First-principles data

According to DFT (r2SCAN), Ag<sub>3</sub>SBr (#167) has a calculated band gap of 1.03 eV. In the lab, Ag3SBr (cubic anti-perovskite, Pm-3m) shows a band gap of 0.97 eV (film, photothermal deflection spectroscopy).
At the HSE06+D3 level, CaSnI<sub>4</sub> (#12) shows a net moment of 0.00 μB/atom.
According to HSE (33% exact exchange) with charged-cell correction, GaAs, doped with 10^19.08 cm⁻³ Be, grown at 880 °C with anion share 0.53 and 10^−1 bar of hydrogen, annealed at 550 °C has an acceptor level of 0.0205 eV.
At the DFT (r2SCAN) level, CrTh2N3 (Immm) shows a net moment of 0.00 μB/atom.
According to hybrid DFT (HSE06), Hg2GeO4 (Fddd) has a calculated band gap of 2.29 eV.
At the HSE06, with the vacuum from r²SCAN+rVV10 level, a (001)-oriented Sn<sub>2</sub>OS surface (#129) shows an ionisation energy by HSE06 of 4.67 eV and an electron affinity by HSE06 at the most stable face of 3.05 eV.
At the r²SCAN level, GaAs–GaP alloy (40% GaP) doped with Be to 10^17.9 cm⁻³ and grown at 900 °C at anion share 0.4 (remark: in holes, at the solubility limit) shows a log10 of the doping limit per cm³ of 20.41.
At the DFT (PBE) level, Ba<sub>4</sub>La<sub>2</sub>Bi<sub>3</sub> (#69) shows a density of 6.37 g/cm³, a cohesive energy of 3.39 eV/atom and a states at Fermi level of 0.91 per eV per atom.